DFT results

Task: estimate the DFT-PBEsol result for Cu2Ni2Al5Si3 (space group Fmm2).
Answer: theoretical energy band gap 0.00 eV

Task: estimate the HISS result for BiAuTe (space group C2/c) (at the lattice parameters of AuSbTe).
Answer: theoretical energy band gap 0.63 eV

Q: What does DFT (r2SCAN) give for Ir3CoCe2B4C2 (space group C222)?
A: The theoretical energy band gap is 0.00 eV.

Q: What does hybrid DFT (HSE06) give for V2Ni2O7 (space group C2/c) (at the lattice parameters of Zn2V2O7)?
A: The theoretical energy band gap is 3.54 eV.

Task: estimate the HSE12 result for Zn5Hg3S5Se3 (space group P3m1).
Answer: theoretical energy band gap 0.99 eV

Experiment gives BiNaS2 (alloy, Fm-3m) a band gap of 1.4 eV (nanostructure, optical absorption).
Q: What does B3LYP give for BiNaS2 (space group Pmmn)?
A: The theoretical energy band gap is 2.15 eV.

Q: What does mTASK give for C4H4As8 (space group P21/c) (pressure: 12 GPa)?
A: The theoretical energy band gap is 0.00 eV.

Task: estimate the hybrid DFT (HSE06) result for MnCoGa (space group I4mm).
Answer: theoretical energy band gap 0.00 eV